First-principles data

Crystal & Space group & Case & Method & Result & measured \\
\hline
VNi8Ga & P4/m & - & r2SCAN+rVV10 & magnetic moment 0.0 μB per atom & - \\
monoclinic Co3 Li5 O8 & C2/m & - & r2SCAN+U & density 4.46 g/cm³; energy above competing phases 13 meV/atom & - \\
rhombohedral Co1 F6 Rh1 & R-3 & - & r2SCAN & magnetic moment 0.5 μB per atom & - \\
tetragonal Cs1 F2 & I4/mmm & - & r2SCAN & formation energy -2.0 eV per atom & - \\
MnRuIrGa & F-43m & - & r2SCAN with spin-orbit coupling, self-consistent & self-consistent anisotropy constant K in r2SCAN 12.64 MJ/m³; self-consistent anisotropy energy per magnetic atom in r2SCAN 4.271 meV & - \\
CuFe2O4 & R3m & - & r2SCAN & volume 10 Å³ per atom & - \\
rhombohedral double perovskite Ba2BiTaO6 & - & compare: mixture & PBE & band gap in PBE 2.60 eV & Ba2BiTaO6 (R-3): band gap = 3.2 eV (film, 40 nm, optical absorption) \\
orthorhombic Li1 Mn1 O2 Rb1 & Amm2 & start: HSE06 & G0W0@HSE06 & band gap by G0W0 from HSE06 2.62 eV; least direct gap within one spin by G0W0 from HSE06 3.01 eV; splitting of the conduction edge between the spins by G0W0 from HSE06 0.00 eV; splitting of the valence edge between the spins by G0W0 from HSE06 0.00 eV & - \\